formula	symmetry	method	remark	net moment [μB/atom]	experiment
Sn7Ti3O20	Cmmm	r²SCAN+rVV10	-	0.0	-
ThZr15O32	P1	PBE0	-	0.0	-
indium titanate	Pnma	HSE06 hybrid DFT	-	0.0	-
InSb3Se6	P21/m	HSE06+D3	-	0.0	-
Ca6N3HCl2	P-3m1	r²SCAN+rVV10	-	0.0	-
In4NiNd	Cmcm	r2SCAN meta-GGA	4f moments left out	0.0	-
NdSb	Fm-3m	r2SCAN meta-GGA	4f moments left out	0.0	saturation moment per atom = 1.405 μB (single crystal, in a saturating field, 1.8 K, high-field magnetization)
Ir5Lu2B4	Fmmm	r2SCAN meta-GGA	-	0.0	-
Tl4Dy5	P6_3/mcm	r2SCAN meta-GGA	4f moments left out	0.0	-
Ta5HfC5	Cm	r2SCAN meta-GGA	-	0.0	-
Ba24Ge7O40P	I-4m2	r²SCANh	-	0.0	-
Tl2SnSb	P4mm	r2SCAN meta-GGA	-	0.0	-